DFT results

- WS2 (P-6m2, #187), at 0.5 GPa: HSE06+D3 lattice constant a 3.139 Å, lattice constant c 19.16 Å, density 7.557 g/cm³, mean distance to the nearest neighbour 2.390 Å, shortest distance from W to its first shell of neighbours 2.390 Å, longest distance from W to its first shell of neighbours 2.390 Å [experiment: WS2 (tungstenite, hexagonal, P63/mmc) at ambient pressure: density = 7.5 g/cm³ (283 K)]
- Ba3As2S8 (P-3m1, #164), +0.75% biaxial strain in the (0001) plane: DFT (r2SCAN) lattice constant a 6.832 Å, lattice constant c 8.808 Å, density 3.817 g/cm³, mean distance to the nearest neighbour 2.380 Å, shortest distance from Ba to its first shell of neighbours 3.040 Å, longest distance from Ba to its first shell of neighbours 3.637 Å
- PdPtSi2S6 (Cm, #8): r2SCAN+rVV10 lattice constant a 14.03 Å, lattice constant b 3.418 Å, lattice constant c 9.136 Å, density 4.397 g/cm³, mean distance to the nearest neighbour 2.179 Å, β of the conventional cell 108.6 °
- CdZn4S2Se3 (I-4m2, #119): DFT-PBEsol lattice constant a 3.955 Å, lattice constant c 28.28 Å, density 5.066 g/cm³, mean distance to the nearest neighbour 2.401 Å
- Ni2PdCuSn4 (P-3m1, #164): DFT (r2SCAN) lattice constant a 4.013 Å, lattice constant c 10.38 Å, density 8.737 g/cm³, mean distance to the nearest neighbour 2.582 Å
- Ni (Fm-3m, #225): DFT (r2SCAN) lattice constant a 3.478 Å, density 9.267 g/cm³, mean distance to the nearest neighbour 2.459 Å, shortest distance from Ni to its first shell of neighbours 2.459 Å, longest distance from Ni to its first shell of neighbours 2.459 Å [experiment: a = 3.52 Å (fcc, 298 K), density = 8.91 g/cm³ (300 K, bulk)]
- Fe2Co3Ga (Cmmm, #65): DFT-PBEsol lattice constant a 3.984 Å, lattice constant b 11.95 Å, lattice constant c 2.851 Å, density 8.764 g/cm³, mean distance to the nearest neighbour 2.422 Å
- SiO2 (P1, #1): hybrid DFT (HSE06) lattice constant a 4.925 Å, lattice constant b 7.094 Å, lattice constant c 7.097 Å, density 1.941 g/cm³, mean distance to the nearest neighbour 1.611 Å, shortest distance from Si to its first shell of neighbours 1.600 Å [experiment: density = 2.281 g/cm³ (α-tridymite, triclinic (pseudo-orthorhombic))]
- CaMg5As4 (P-3m1), +1% biaxial strain in the (0001) plane: hybrid DFT (HSE06) lattice constant a 4.347 Å, lattice constant c 13.75 Å, density 3.404 g/cm³, mean distance to the nearest neighbour 2.714 Å, shortest distance from Ca to its first shell of neighbours 3.082 Å, longest distance from Ca to its first shell of neighbours 3.082 Å
- Ag5Cu3 (P2/m), +0.8% biaxial strain in the (001) plane: DFT (r2SCAN) lattice constant a 6.992 Å, lattice constant b 2.847 Å, lattice constant c 6.995 Å, density 9.946 g/cm³, mean distance to the nearest neighbour 2.612 Å, shortest distance from Cu to its first shell of neighbours 2.478 Å
- Ag3CuS2 (I41/a), +1.6% biaxial strain in the (001) plane: DFT (r2SCAN) lattice constant a 9.350 Å, lattice constant c 10.73 Å, density 6.389 g/cm³, mean distance to the nearest neighbour 2.333 Å, shortest distance from Ag to its first shell of neighbours 2.418 Å, longest distance from Ag to its first shell of neighbours 2.875 Å [experiment: unstrained Ag3CuS2 (jalpaite, I41/amd): density = 6.78 g/cm³ (X-ray density)]
- TaRh2 (Cmmm, #65), -0.75% biaxial strain in the (100) plane: DFT (r2SCAN) lattice constant a 3.949 Å, lattice constant b 11.92 Å, lattice constant c 3.785 Å, density 14.42 g/cm³, mean distance to the nearest neighbour 2.683 Å, shortest distance from Rh to its first shell of neighbours 2.640 Å
- Mo2IrCo2Pt3 (Pmm2, #25): DFT (r2SCAN) lattice constant a 2.704 Å, lattice constant b 4.377 Å, lattice constant c 9.633 Å, density 15.84 g/cm³, mean distance to the nearest neighbour 2.682 Å
- Zn2Sb2O7 (C2/m, #12), -1.2% uniaxial strain along [001]: hybrid DFT (HSE06) lattice constant a 6.214 Å, lattice constant b 9.743 Å, lattice constant c 5.283 Å, density 5.056 g/cm³, mean distance to the nearest neighbour 1.925 Å, shortest distance from Sb to its first shell of neighbours 1.894 Å
- ordered Sn0.5Si0.125Ge0.375 (R3m, #160): DFT (r2SCAN) lattice constant a 4.306 Å, lattice constant c 42.55 Å, density 5.256 g/cm³, mean distance to the nearest neighbour 2.590 Å, shortest distance from Si to its first shell of neighbours 2.578 Å, longest distance from Si to its first shell of neighbours 2.610 Å
- Sn2Ge2SeTe3 (Pm, #6), +1.6% uniaxial strain along [010]: r2SCAN+rVV10 lattice constant a 4.618 Å, lattice constant b 4.261 Å, lattice constant c 11.88 Å, density 5.997 g/cm³, mean distance to the nearest neighbour 2.730 Å, shortest distance from Ge to its first shell of neighbours 2.508 Å
- Pb2MgCdSn2Se6 (C2, #5), -1% biaxial strain in the (010) plane: hybrid DFT (HSE06) lattice constant a 7.242 Å, lattice constant b 12.71 Å, lattice constant c 7.244 Å, density 6.723 g/cm³, mean distance to the nearest neighbour 2.837 Å, shortest distance from Se to its first shell of neighbours 2.744 Å
- AlGeTaO6 (P4_2nm, #102), +3% uniaxial strain along [001]: hybrid DFT (HSE06) lattice constant a 4.476 Å, lattice constant c 9.032 Å, density 6.912 g/cm³, mean distance to the nearest neighbour 1.913 Å, shortest distance from Ge to its first shell of neighbours 1.895 Å, longest distance from Ge to its first shell of neighbours 1.922 Å
- NbIr2Co (P4/mmm, #123): DFT-PBEsol lattice constant a 3.818 Å, lattice constant c 3.761 Å, density 16.24 g/cm³, mean distance to the nearest neighbour 2.680 Å
- LaF3 (P6_3/mmc, #194): DFT-PBEsol lattice constant a 4.124 Å, lattice constant c 7.282 Å, density 6.067 g/cm³, mean distance to the nearest neighbour 2.392 Å, shortest distance from F to its first shell of neighbours 2.381 Å, longest distance from F to its first shell of neighbours 2.684 Å [experiment: a = 4.148, c = 7.354 Å (diffraction); LaF3 (P-3c1): density = 5.962 g/cm³ (single crystal, 208 K)]
- BaAgBi (P6_3/mmc, #194), -3% biaxial strain in the (11-20) plane: DFT-PBEsol lattice constant a 4.835 Å, lattice constant c 8.848 Å, density 8.222 g/cm³, mean distance to the nearest neighbour 3.027 Å, shortest distance from Ba to its first shell of neighbours 3.498 Å, longest distance from Ba to its first shell of neighbours 3.635 Å [experiment: unstrained BaAgBi (P63/mmc): a = 4.942, c = 9.125 Å (293 K, diffraction)]
- Nb3Mo13 (Amm2, #38), -1.6% biaxial strain in the (001) plane: DFT (r2SCAN) lattice constant a 8.820 Å, lattice constant b 6.256 Å, lattice constant c 9.144 Å, density 10.04 g/cm³, mean distance to the nearest neighbour 2.694 Å, shortest distance from Nb to its first shell of neighbours 2.706 Å
- SrCaMg2Zn2Ge4 (C222, #21), -2% uniaxial strain along [001]: DFT (r2SCAN) lattice constant a 6.214 Å, lattice constant b 11.15 Å, lattice constant c 6.038 Å, density 4.742 g/cm³, mean distance to the nearest neighbour 2.728 Å, shortest distance from Ca to its first shell of neighbours 3.275 Å
- Hg3BiI3 (Pm): DFT (r2SCAN) lattice constant a 7.513 Å, lattice constant b 5.134 Å, lattice constant c 7.579 Å, density 6.928 g/cm³, mean distance to the nearest neighbour 2.854 Å, β of the conventional cell 102.3 °
- Pt3Ni3Ge4 (Cm, #8), at 5 GPa: DFT (r2SCAN) lattice constant a 11.75 Å, lattice constant b 3.318 Å, lattice constant c 7.266 Å, density 12.33 g/cm³, mean distance to the nearest neighbour 2.419 Å, shortest distance from Pt to its first shell of neighbours 2.425 Å
- NaZnSb (P4/nmm, #129), -1.5% biaxial strain in the (001) plane: DFT (r2SCAN) lattice constant a 4.355 Å, lattice constant c 7.513 Å, density 4.897 g/cm³, mean distance to the nearest neighbour 2.903 Å, shortest distance from Sb to its first shell of neighbours 2.748 Å, longest distance from Sb to its first shell of neighbours 2.748 Å [experiment: unstrained NaZnSb (P4/nmm): a = 4.442 Å]
- HfMo6P4 (P-6m2, #187), at 6 GPa: DFT (r2SCAN) lattice constant a 7.533 Å, lattice constant c 3.221 Å, density 9.210 g/cm³, mean distance to the nearest neighbour 2.472 Å, shortest distance from Mo to its first shell of neighbours 2.409 Å, longest distance from Mo to its first shell of neighbours 2.876 Å
- CdS (R3m, #160), at 1.5 GPa: hybrid DFT (HSE06) lattice constant a 4.134 Å, lattice constant c 30.28 Å, density 4.819 g/cm³, mean distance to the nearest neighbour 2.528 Å, shortest distance from S to its first shell of neighbours 2.527 Å, longest distance from S to its first shell of neighbours 2.532 Å [experiment: CdS (P63mc) at ambient pressure: density = 4.82 g/cm³ (300 K)]
- CuSi (Immm, #71): DFT (r2SCAN) lattice constant a 2.508 Å, lattice constant b 3.645 Å, lattice constant c 12.10 Å, density 5.503 g/cm³, mean distance to the nearest neighbour 2.416 Å
- Ti4NbCo5 (P4/mmm, #123): DFT-PBEsol lattice constant a 2.873 Å, lattice constant c 15.46 Å, density 7.535 g/cm³, mean distance to the nearest neighbour 2.517 Å, shortest distance from Ti to its first shell of neighbours 2.451 Å, longest distance from Ti to its first shell of neighbours 3.032 Å
- C6H15Cl3CuN2O (Pna21): rVV10 lattice constant a 15.90 Å, lattice constant b 7.593 Å, lattice constant c 8.934 Å, density 1.854 g/cm³, mean distance to the nearest neighbour 1.244 Å, shortest distance from O to its first shell of neighbours 0.996 Å [experiment: a = 15.847, b = 7.682, c = 8.976 Å (93 K, diffraction, on the paper's own axes)]
- Fe3Ni5 (R-3m): DFT-PBEsol lattice constant a 2.468 Å, lattice constant c 48.57 Å, density 8.966 g/cm³, mean distance to the nearest neighbour 2.464 Å, shortest distance from Ni to its first shell of neighbours 2.462 Å, longest distance from Ni to its first shell of neighbours 2.487 Å